Simulation summary

compound	space group	case	theory	cell volume per atom [Å³ per atom]	experiment
YCu6Sb	P4/mmm	-	DFT-HSE06	15.8	-
MoAs2	C2/m	-	vdW-DF3-opt1	16.9	MoAs2 (C2): volume = 16.77 Å³/atom (diffraction)
AuAlSe2	P42/m	-	DFT-PBEsol	27.2	-
Sr3La2O5Te	P4/mmm	-	DFT (LDA)	21.2	-
ordered In0.5Ga0.5Bi	Pmm2	-	PET-MAD-S 1.6 (machine-learned potential)	28.1	-
ZrSc3Ag4Ga4	C2/m	-	DFT-r2SCAN	18.4	-
ordered Mn2Ga0.5Al0.5	Cmmm	(001) in-plane biaxial strain of -2.4%	DFT-PBEsol	10.9	-
YCuSn	P63mc	-	optB86b-vdW	21.2	-
LaPdMnGe2	I-4m2	(110) in-plane biaxial strain of +2%	SevenNet-0 (machine-learned potential)	19.8	-
W5RuN6	P-6m2	-	DFT-PBEsol	10.1	-
MAX-phase Ta2GaC	-	-	DFT-HSE06	14.2	-
ordered Ga0.2Al0.8N	I-4	-	DFT-HSE06	10.6	-
CdCN2	I-42d	(100) in-plane biaxial strain of +0.75%	PET-OMAD-S+D3(BJ) (machine-learned potential)	15.8	unstrained CdCN2 (R-3m): volume = 13.10 Å³/atom (diffraction)
ordered Sc0.75Ga0.25N	I4/mmm	at 5 GPa	DFT-PBEsol	10.6	-
BaBi2Al2O7	R32	(0001) in-plane biaxial strain of -1.5%	DFT-HSE06	17.5	-
RbTlIn2Cl4	P2/m	+2.4% biaxial strain in the (010) plane	DFT-r2SCAN	34.4	-